Calculated properties

CaBAs(010) surface (C2/m, No. 12), 5.3 Å film
functional: r²SCAN
remark: doubtful: the cells may differ in a second way, such as a distortion that only some of them made, so their differences needn't come from the stated change
γ_surf: 0.07 J/m2

Ta2ZnS4 (P-3m1, No. 164)
functional: PBE+D3(BJ)
atomic volume: 16.8 Å³/atom

ZrOSe(001) surface (P213, No. 198), 8.7 Å film
functional: HSE03
computed bandgap energy: 2.13 eV

double perovskite barium yttrium niobate
functional: r²SCAN
computed bandgap energy: 3.53 eV
experiment: band gap = 3.8 eV (powder, diffuse reflectance)

half-Heusler yttrium platinum antimonide(110) surface, 6.9 Å film
functional: GGA-PBEsol
remark: doubtful
work function φ: 3.77 eV

ZrOS (P213)
functional: GGA-PBEsol
unit-cell edge length a: 5.677 Å
density: 5.056 g/cc
nearest-neighbor distance averaged over all atoms: 2.241 Å
minimum atomic pair distance r_min: 2.072 Å
experiment: a = 5.7 Å (cubic), density = 4.87 g/cm³ (cubic)

Co2NiSi6 (I4/mmm, No. 139)
functional: GGA-PBEsol
atomic volume: 12.6 Å³/atom

ordered Ga0.8Al0.2P(100) surface (I-4m2, No. 119), 5.8 Å film
functional: r²SCAN
electron affinity χ: 5.06 eV

NiAs-type chromium monoantimonide(11-20) surface (P63/mmc, No. 194), 8.0 Å film
functional: r²SCAN
computed bandgap energy: 0.00 eV
experiment: bulk CrSb (P63/mmc): band gap = 0 eV (a metal, no gap)

stannic oxide(100) surface (P42/nmc, No. 137), 14.4 Å film
functional: RPBE
ionization potential: 6.49 eV
experiment: SnO2 (P42/mnm): ionisation energy = 8.6 eV

ordered W0.5Mo0.5Al5 (P312, No. 149), aluminum-site lead (site 3 of 5), 1 in 30
functional: GGA-PBE
remark: doubtful: it includes the strain energy of another functional's geometry
energy of substitution: 2.58 eV

Zr2SnPtS8 (C2/m, No. 12), two-dimensional (2D) nanosheet, 1 layer
functional: PBE+D3(BJ)
electron affinity χ: 5.36 eV